Simulation summary

Calculations on GeSe2 (I-42d) (-3% biaxial strain in the (110) plane) with r2SCAN (remark: without LO-TO splitting) yield a highest-frequency Γ mode without LO–TO splitting of 301 cm^-1.

Calculations on KAgCdSe$_{2}$ (potassium silver cadmium selenide) (P2/c, No. 13) with PET-MAD-S 1.6+D3(BJ) (machine-learned potential) yield an E$_{form}$ of -0.78 eV/atom.

Calculations on FeAl intermetallic (Pm$\bar{3}$m, No. 221) with LDA+SOC yield an electronic density of states near the Fermi level (within about 0.2 eV) of 1.151 states/eV per atom, a max. atomic spin moment m$_{s}$ of 0.708 μB and a highest atom-resolved orbital moment m$_{L}$ in absolute value of 0.041 μB. As measured, FeAl (Pm-3m) has an ordered moment of 0 μB (for Fe).

Calculations on Al5Ge3 (P1) with HISS+SOC (remark: doubtful: it relaxed to a cell whose proportions differ from the given one's by over 8%) yield a cell volume per atom of 20.7 Å^3/atom.